Formula & Space group & Case & Method & Atomic volume [Å³/atom] & experimental value \\
\hline
Rb2PdH4 & P42/mnm, tetragonal & - & optB86b-vdW & 20.4 & volume 20.60 Å³/atom (diffraction) \\
GaAl2P3 & Immm & - & PET-OMAD-S (machine-learned potential) & 16.1 & - \\
PtCuAl6 & P4/mmm, tetragonal & - & r²SCAN & 14.8 & - \\
TaNbO2Br4I2 & Cm, monoclinic & - & r2SCAN+rVV10 & 27.7 & - \\
Zr6HfAl & P-6m2, hexagonal & - & r²SCAN & 22.3 & - \\
MnFe2Ni3 & P2/m, monoclinic & - & PET-OMat-S (machine-learned potential) & 11.4 & - \\
NaBrCl2 & R-3m, rhombohedral & - & LDA & 23.8 & - \\
cubic Laves phase NbCr2 & - & - & PET-OMat-S (machine-learned potential) & 14.0 & volume 14.13 Å³/atom (diffraction) \\
Y6SnGeC2 & Fm-3m, cubic & - & r2SCAN+SOC & 22.8 & - \\
K3ScBr6 & C2/m & - & r²SCAN & 35.3 & - \\
MgSc2Se4 spinel & - & - & MACE-MPA-0 (machine-learned potential) & 25.5 & - \\
Cd5Se3Te2 & R3m & - & Stillinger-Weber (force field) & 30.1 & - \\
Sc2InGaN4 & P4mm & - & PBEsol & 11.2 & - \\
Ag3PS4 & Pmn21 & +1.5% biaxial strain in the (001) plane & r²SCAN & 21.6 & unstrained Ag3PS4 (Pmn21): volume 21.32 Å³/atom (diffraction) \\
Mg2CdHgSe4 & Pm, monoclinic & - & PBEsol & 28.1 & - \\
As2S3 & Pnma, orthorhombic & - & r2SCAN+D3(BJ) & 21.9 & As2S3 (P21/c): volume 23.38 Å³/atom (diffraction) \\